compound; space group; system; measured; theory; result
Na2Se3; Cmc21; -; -; HSE03; calculated energy band gap 1.12 eV
Ge3N4 (germanium nitride); -; (0001) film, approx. thickness 8 Å, Sb instead of the outermost N; -; HSE06@PBE; calculated minimum direct band gap 1.363 eV
Si5C7; P1; -; -; PET-MAD-S 1.6 (machine-learned potential); "shear sound speed (polycrystalline) 6.657 km/s; Debye temperature from elastic wave velocities 1041 K"
wurtzite InP; P63mc; -; InP (F-43m): volume = 25.41 Å³/atom (diffraction); PBE+D3; V/N 26.4 Å³/atom